Simulation summary

According to hybrid DFT (HSE06), a neutral cesium vacancy (16-fold site) in Li$_4$Cs$_2$AsSb (Pmm2) (32-atom cell, from the pure elements) (remark: doubtful: it includes the strain energy of another functional's geometry) has a defect formation enthalpy ΔH$_f$ of 1.78 eV.
According to DFT (r2SCAN), a neutral Mn interstitial in MnAt2 (C2/m) (36-atom cell, Mn-rich) (remark: doubtful: it includes the strain energy of another functional's geometry) has a defect formation enthalpy ΔH$_f$ of 2.47 eV.
In experiments on BiBaLi (P63/mmc), a = 4.992 Å (single crystal, 200 K, single-crystal X-ray diffraction). According to DFT (PBEsol), BiBaLi (P6$_3$/mmc) has a length of lattice vector a of 4.974 Å and a lattice constant c of 9.011 Å.
According to DFT (PBEsol), potassium on the lanthanum site (next to 12 Ge) in IrLa$_2$Ge$_3$ (P6/mmm) (1 in 8) has a substitution energy of 2.69 eV.
According to HISS+SOC, a nanosheet of SiTe (Cmc2$_1$) (2 layers) has a theoretical lowest direct band-gap energy E$_{dir}$ of 1.377 eV.
At the vdW-DF3-opt1 level, a (100)-oriented surface of Rh$_5$Ru$_4$ (I4/mmm) (8.0 Å film) (remark: doubtful: it includes the strain energy of another functional's geometry) shows a surface formation energy of 3.03 J m⁻².
At the r2SCAN+rVV10 level, Rh$_3$VLa$_2$As$_4$ (C222) shows a density of states within about 0.4 eV of the Fermi energy of 0.460 states/eV per atom, a spin polarisation near the Fermi level of 8.72 % and a largest local magnetic moment (spin contribution) of 2.191 Bohr magnetons.
According to DFT (r2SCAN), a neutral phosphorus vacancy (site 3 of 4) in AlGaB$_2$P$_4$ (Cm) (32-atom cell, from the pure elements) has a defect formation enthalpy ΔH$_f$ of 4.27 eV.
At the EAM (force field) level, a (100)-oriented surface of MoW$_5$Ta (Fmm2) (7.9 Å film) shows a surface formation energy of 2.81 J m⁻².
According to rev-vdW-DF2, a nanosheet of Sb$_2$SSe$_2$ (R$\bar{3}$m) (1 layer) has an electron affinity (EA) of 5.05 eV.
At the DFT-LDA level, a neutral In interstitial in CuIn4MnSe8 (R3m) (28-atom cell, from the pure elements) (remark: doubtful: it includes the strain energy of another functional's geometry) shows a defect formation enthalpy ΔH$_f$ of -0.07 eV.
According to PET-OMat-S (machine-learned potential), a (0001)-oriented surface of Sn$_3$Ni$_2$ (P6$_3$/mmc) (18.5 Å film) has a surface formation energy of 0.75 J m⁻².
At the hybrid DFT (HSE06) level, a (10$\bar{1}$0)-oriented surface of Na$_3$Ba$_3$PBi$_2$ (P$\bar{6}$2m) (14.5 Å film) shows a surface formation energy of 0.58 J m⁻².
According to DFT-LDA, a (001)-oriented surface of AgCsTeS$_3$ (P2$_1$/c) (12.2 Å film) has an ionisation energy of 4.50 eV.
According to DFT (PBEsol), gold on the iridium site in Ir$_3$Ru$_3$V$_2$ (P$\bar{6}$m2) (1 in 9) has a density of states within about 0.4 eV of the Fermi energy of 0.981 states/eV per atom.
At the r2SCAN+SOC level, a (100)-oriented surface of Bi$_3$Pd$_2$Sr$_2$ (C2/m) (5.3 Å film) shows a density of states within about 0.2 eV of the Fermi energy of 0.285 states/eV per atom.
At the r2SCAN+SOC level, zirconium on the titanium site (next to 3 In, 8 Pd and 3 Ti) in InPd$_3$Ti$_2$ (P$\bar{3}$m1) (1 in 12) shows a substitution energy of -0.29 eV.
At the hybrid DFT (HSE06) level, a neutral titanium-on-palladium antisite defect in Pd$_4$Ti (I4/m) (30-atom cell, Pd-rich) (remark: doubtful: it includes the strain energy of another functional's geometry) shows a defect formation enthalpy ΔH$_f$ of 1.79 eV.
At the HSE12 level, a (010)-oriented surface of Sn$_2$Ag$_2$Ba$_3$ (C2/m) (12.4 Å film) shows a theoretical E$_g$ of 0.00 eV.
Experiment gives undoped CdS (phase not stated) a band gap of 2.4 eV (bulk crystal). According to DFT (r2SCAN), arsenic on the sulfur site (site 1 of 2) in CdS (Pmmn) (1 in 12) (remark: doubtful: the moment doesn't fit the electron count, so bands are partly filled on this k-mesh) has a theoretical largest energy gap near the Fermi level of 0.962 eV and a theoretical ε(lowest unoccupied) − ε(highest occupied) of 0.000 eV.
According to PET-OMAD-S (machine-learned potential), gallium on the antimony site in chalcostibite CuSbS$_2$ (Pnma) (1 in 8) has a substitution energy of -0.40 eV.
According to r2SCAN+rVV10+SOC, a (010)-oriented surface of In$_2$ScN$_3$ (Immm) (4.6 Å film) has a surface formation energy of 1.22 J m⁻².
At the SevenNet-l3i5 (machine-learned potential) level, carbon on the boron site in CoLaBN (P4/nmm) (1 in 8) shows a substitution energy of 1.42 eV.
At the MS-PBEl level, a (11$\bar{2}$0)-oriented surface of BiIn$_2$Ni$_2$ (P3m1) (8.8 Å film) shows a work function φ of 4.03 eV.
According to hybrid DFT (HSE06), Al$_2$Cu$_2$PtPd$_3$ (Fmm2) has a density of states within about 0.4 eV of the Fermi energy of 0.216 states/eV per atom, an ω$_{max}$(Γ) of the simulation cell of 330.6 1/cm and a mixing enthalpy with respect to Pmmm Pt$_2$CuAl and Pmmm Pd$_2$CuAl of -4.663 meV per atom.
At the hybrid DFT (HSE06) level, a (110)-oriented surface of Al$_2$PAs (I$\bar{4}$2d) (3.9 Å film) shows a mean nearest-neighbor separation of 2.320 Å, a film thickness measured between the outermost atomic centers of 2.524 Å and a shortest interatomic distance d$_{min}$ of 2.285 Å.
At the hybrid DFT (HSE06) level, a neutral indium-on-titanium antisite defect in InRhRuTi (F$\bar{4}$3m) (32-atom cell, from the pure elements) (remark: doubtful: it includes the strain energy of another functional's geometry) shows a defect formation enthalpy ΔH$_f$ of 1.83 eV.
According to PET-OMat-S (machine-learned potential), IrFeVTa$_5$ (Pmm2) has a polycrystalline shear modulus in the Voigt-Reuss-Hill approximation of 91.56 GPa, a polycrystalline Young's modulus (Hill) of 240.9 GPa, an ω$_{max}$(Γ) of the simulation cell of 298.4 1/cm, a mixing enthalpy with respect to Pm$\bar{3}$ V$_6$FeIr and Pm$\bar{3}$ Ta$_6$FeIr of 28.35 meV per atom, a ν$_H$ of 0.316 and a longitudinal wave velocity of the polycrystalline aggregate of 4.711 km/s.
At the DFT (r2SCAN) level, Ga$_3$RuY$_3$Ge$_2$ (P$\bar{6}$2m) shows a length of lattice vector a of 6.970 Å, a lattice constant c of 4.213 Å, a crystal density of 6.765 g/cc, a mean nearest-neighbor separation of 2.748 Å and a shortest interatomic distance d$_{min}$ of 2.637 Å.
According to DFT (r2SCAN), Ag$_2$MgGeSe$_4$ (C2) has a hole effective mass (harmonic mean over directions) of 0.382 m_0 and a median optical transition energy of 4.826 eV.
Measurements on CdTl2GeSe4 (I-42m) find a band gap of 1.71 eV (tetragonal). At the DSH level, CdTl$_2$GeSe$_4$ (I$\bar{4}$2m) shows a theoretical largest energy gap near the Fermi level of 1.455 eV and a theoretical ε(lowest unoccupied) − ε(highest occupied) of 1.455 eV.
At the hybrid DFT (HSE06) level, Sc6Al2N (Fm-3m) shows a density of states within about 0.4 eV of the Fermi energy of 0.691 states/eV per atom.